orthorhombic zinc germanium dinitride (Pna21, no. 33)
functional: DFT-LDA
calculated bandgap energy: 1.7 eV
experiment: band gap = 3.4 eV (beta-NaFeO2-type orthorhombic, powder, UV-vis diffuse reflectance)